Calculated properties

At the r2SCAN level, Li2B4O7 [Imm2] shows a density of 2.12 g/cm³, an energy above competing phases of 73 meV/atom and a cohesive energy of 6.19 eV/atom. When Li2B4O7 (I41cd) is measured, the density is 2.44 g/cm³ (single crystal).

At the r2SCAN level, trigonal Y₃Pt₅Al₆ [P-3m1, No. 164] shows a density of 8.66 g/cm³, an energy above competing phases of 227 meV/atom, a cohesive energy of 5.42 eV/atom and a states at Fermi level of 0.53 per eV per atom.

According to r2SCAN, half-Heusler LiCdAs has a net magnetic moment of 0.00 μB/atom.

According to r2SCAN, rhombohedral U₂VC₃ [R-3m, No. 166] (remark: the magnetic order is undecided) has a largest atomic moment of 1.03 μB, a magnetisation of 0.00 T, a size of the spin polarisation at Fermi level of 0.0 % and a lead of parallel spins over the best other order of -3 meV per magnetic atom.

According to r2SCAN, chalcopyrite CuAlS2 [I-42d] has an electronic permittivity by r2SCAN of 5.99.

According to PBE, hexagonal PbMnO₃ [P6₃/mmc, No. 194] has a computed least direct gap of 1.43 eV.

According to PBE, orthorhombic Na₄I₃Br [Cmcm, No. 63] has a computed band gap of 3.48 eV.

According to r2SCAN, rhombohedral Au₂Sn₃Sb [R-3, No. 148] has a net magnetic moment of 0.00 μB/atom.

At the r2SCAN+rVV10 level, triclinic CsTl₄ClF₄ [P-1, No. 2] shows a net magnetic moment of 0.00 μB/atom.

At the GW (G0W0@r2SCAN) level, triclinic BPO₄ [P1, No. 1] (start: r²SCAN) shows a computed band gap of 10.99 eV.

At the r2SCAN level, zinc-blende FeAs shows a volume of 21.1 Å³/atom. Experimentally, FeAs (Pnma) has a volume of 13.81 Å³/atom (diffraction).

At the PBE level, NaB2F7 [P21] shows a volume of 16.6 Å³/atom.

According to r2SCAN, Mn2SiN4 [Fd-3m] has a formation energy of -0.73 eV/atom.

According to PBE, tetragonal PrIrSi₃ [I4mm, No. 107] has a formation energy of -0.80 eV/atom.

At the r2SCAN level, tetragonal K₂OsO₂Cl₄ [I4/mmm, No. 139] shows a density of 3.44 g/cm³, an energy above competing phases of 11 meV/atom and a cohesive energy of 3.78 eV/atom. Experimentally, it has a density of 3.42 g/cm³.

According to PBE, hexagonal FeCN₂ [P6₃/mmc, No. 194] has a density of 3.92 g/cm³, an energy above competing phases of 286 meV/atom, a cohesive energy of 5.61 eV/atom and a states at Fermi level of 0.45 per eV per atom.

According to r2SCAN, monoclinic KCr₃SeS₄ [C2/m, No. 12] has a volume of 20.0 Å³/atom.

According to HSE06, orthorhombic BaGeO₃ [Cmcm, No. 63] has a computed least direct gap of 5.09 eV and a density of 4.95 g/cm³. In the lab, BaGeO3 (hexagonal) shows a density of 4.73 g/cm³.

At the PBE level, monoclinic Ag₃Hf₂F₁₄ [C2/m, No. 12] shows a density of 5.22 g/cm³, an energy above competing phases of 0 meV/atom and a cohesive energy of 4.42 eV/atom.

According to r2SCAN, monoclinic Ca₃B₂N₄ [C2/m, No. 12] has a formation energy of -1.27 eV/atom. As measured, Ca3B2N4 (phase not stated) has a formation enthalpy of -1062.1 kJ/mol (298 K, oxide melt solution calorimetry).

At the HSE06 level, Na4OBr2 [I4/mmm] shows a computed least direct gap of 3.46 eV.

At the PBE level, Ta2RuB2 [P4/mbm] shows a volume of 11.9 Å³/atom.

According to the RPA on formation and cohesion (on PBEsol's orbitals), fluorite-type NiSi₂ has a formation energy by the RPA of -0.25 eV per atom. In the lab, it shows a formation enthalpy of -20.7 kcal/mol (CaF2 type).

At the r2SCAN level, orthorhombic ScGa₂ [Cmmm, No. 65] shows a net magnetic moment of 0.00 μB/atom.

According to r2SCAN+U+rVV10, orthorhombic LiGaO₂ [Pnma, No. 62] (NSP calculation) has a formation energy of -2.23 eV/atom.

According to r2SCAN, tetragonal MgPdCuAu [P4/nmm, No. 129] has a net magnetic moment of 0.00 μB/atom.

At the r2SCAN level, rhombohedral Bi₇O₁₂ [R-3, No. 148] shows a density of 9.23 g/cm³, an energy above competing phases of 51 meV/atom, a cohesive energy of 3.79 eV/atom and a states at Fermi level of 0.51 per eV per atom.

At the r2SCAN level, orthorhombic EuH₂ [Pnma, No. 62] shows a computed least direct gap of 0.44 eV. In the lab, it shows a band gap of 1.85 eV (optical absorption).

According to HSE06, cubic CsTlPdF₆ [F-43m, No. 216] has a net magnetic moment of 0.00 μB/atom.

According to r2SCAN, hexagonal Zr₂TiBi₃ [P6₃/mmc, No. 194] has a density of 9.07 g/cm³, a cohesive energy of 4.18 eV/atom and a states at Fermi level of 0.66 per eV per atom.

At the PBE level, ZnF2 [Fd-3m] shows a formation energy of -2.19 eV/atom. Experiment gives ZnF2 (P42/mnm) a formation enthalpy of -764.9 kJ/mol (298 K).

According to r2SCAN, Li2VSiO5 [P4/nmm] has a bulk modulus of 114 GPa. Experiment gives it a bulk modulus of 99 GPa (single crystal, 295 K, high-pressure single-crystal XRD to 8.5 GPa).